Simulation summary

PBEsol+D3 gives BaSiCl<sub>6</sub> [Fm-3m, #225] (remark: doubtful: it includes the strain energy of another functional's geometry) a formation energy of -1.58 eV/atom.

SevenNet-l3i5+D3(BJ) (machine-learned potential) predicts that C20H10Br8O4 [P-1] (remark: doubtful: it relaxed to a cell whose proportions differ from the given one's by over 8%) has a volume of 14.5 Å³/atom.

PET-OMAD-S (machine-learned potential) predicts that LiNiO<sub>6</sub>I [P312, #149] has an elastic constant C44 of 7.36 GPa and a Poisson's ratio (Hill average) of 0.321.

DFT (PBEsol) predicts that ScGaAl<sub>2</sub>O<sub>6</sub> [P-3m1, #164] (+3% [0001] uniaxial strain) has an energy relative to the unstrained cell of 7.239 meV/atom and a uniaxial stress, positive in tension of 8.046 GPa.

PET-OMat-S (machine-learned potential) gives LaCo<sub>2</sub>Ga<sub>2</sub> [P4/nmm, #129] an elastic constant C44 of 24.10 GPa, a Poisson's ratio (Hill average) of 0.392, a longitudinal speed of sound in a polycrystal of 4.165 km/s, a transverse speed of sound in a polycrystal of 1.756 km/s and an elastic Debye temperature of 228.2 K.

DFT (PBEsol) predicts that K<sub>2</sub>HgSiTe<sub>4</sub> [I-42m, #121] (-0.75% [001] uniaxial strain) has a volume of 31.9 Å³/atom.

DFT (PBEsol) predicts that Mg<sub>3</sub>Zn<sub>3</sub>Se<sub>2</sub>Te<sub>4</sub> [P3m1, #156] has a bulk modulus of 46 GPa.

DFT (PBEsol) gives W<sub>4</sub>Ru<sub>3</sub>Co [I4/mmm, #139] a density of states within about 0.2 eV of the Fermi level of 0.920 states/eV per atom.

v2-sregTM predicts that In<sub>6</sub>AsSb<sub>5</sub> [Pmmm, #47] has a reflectance at 589 nm of 78.04 %, a refractive index at 589 nm of 2.650, an extinction coefficient at 589 nm of 5.912, a refractive index at 193 nm of 0.309 and an extinction coefficient at 193 nm of 2.148.

EAM (force field) gives Ti4CoCu3 [I4mm] (-1.6% biaxial strain in the (001) plane) a volume of 14.6 Å³/atom.

BEEF-vdW predicts that Fe4CoNi3 [P4/mmm] has a density of states within about 0.2 eV of the Fermi level of 0.770 states/eV per atom, a spin polarisation near the Fermi level of -50.66 % and a largest spin moment on one atom of 2.608 μB.

rev-vdW-DF2 predicts that TiBr<sub>2</sub>Cl [Amm2, #38] ((100)-plane biaxial strain: +1%) has a volume of 27.4 Å³/atom.

Measurements on C4H4N6S2 (C2/c) at ambient pressure find a volume of 11.82 Å³/atom (293 K, diffraction). HSE06+D3(BJ) gives C<sub>4</sub>H<sub>4</sub>N<sub>6</sub>S<sub>2</sub> [C2/c, #15] (2 GPa) a volume of 10.4 Å³/atom.

SevenNet-l3i5 (machine-learned potential) predicts that Sc3FeGa3Ge2 [P-62m] (+1% biaxial strain in the (10-10) plane) has an energy relative to the unstrained cell of 1.439 meV/atom and a mean in-plane stress, positive in tension of 1.334 GPa.

MACE-MPA-0 (machine-learned potential) gives Co<sub>3</sub>Ni<sub>5</sub> [P4/mmm, #123] a bulk modulus of 220 GPa.

In the lab, unstrained MgTe (β, wurtzite, P63mc) shows a band gap of 3.49 eV (direct). r²SCAN0 predicts that wurtzite MgTe (-3% [11-20] uniaxial strain) has a calculated smallest direct gap of 4.312 eV, an energy relative to the unstrained cell of 3.765 meV/atom and a uniaxial stress, positive in tension of -1.250 GPa.

r2SCAN meta-GGA predicts that Y3C2 [R-3m] (-1.6% biaxial strain in the (11-20) plane) has a lattice constant a of 3.594 Å, a lattice constant c of 27.75 Å, a density of 4.616 g/cm³, a mean distance to the nearest neighbour of 2.411 Å, a shortest distance from C to its first shell of neighbours of 2.365 Å and a longest distance from C to its first shell of neighbours of 2.636 Å.

rev-vdW-DF2 predicts that Cu3Au-type HfPt<sub>3</sub> has a density of states within about 0.2 eV of the Fermi level of 0.071 states/eV per atom, a shear modulus (Hill average) of 118.7 GPa, a Young's modulus (Hill average) of 306.8 GPa, an elastic constant C11 of 374.3 GPa, an elastic constant C12 of 182.9 GPa and an elastic constant C44 of 137.0 GPa.

DD-r²SCANH gives Cs<sub>3</sub>NbO<sub>4</sub> [I-42m, #121] a calculated smallest direct gap of 6.422 eV.

HSE06+D3 gives C<sub>6</sub>H<sub>4</sub>F<sub>8</sub>N<sub>2</sub>O<sub>6</sub> [P-1, #2] (2 GPa) a calculated smallest direct gap of 6.307 eV.

HSE06 hybrid DFT predicts that Nb<sub>10</sub>Mo [C2/m, #12] (8 GPa) has a density of states within about 0.4 eV of the Fermi level of 0.985 states/eV per atom.

r2SCAN meta-GGA gives Ba<sub>2</sub>MoAgO<sub>6</sub> [C2/m, #12] a volume of 14.4 Å³/atom.

r²SCAN+D3(BJ) predicts that Hf3SSe3Te2 [P3m1] has a density of 7.410 g/cm³, a mean distance to the nearest neighbour of 2.681 Å, a lattice constant a of 3.786 Å, a lattice constant c of 19.13 Å and a mean distance from the Hf site to its 6 nearest neighbours of 2.713 Å.

HSE06 hybrid DFT predicts that CaCdZnSi<sub>2</sub> [I-4m2, #119] has a density of states within about 0.2 eV of the Fermi level of 0.158 states/eV per atom.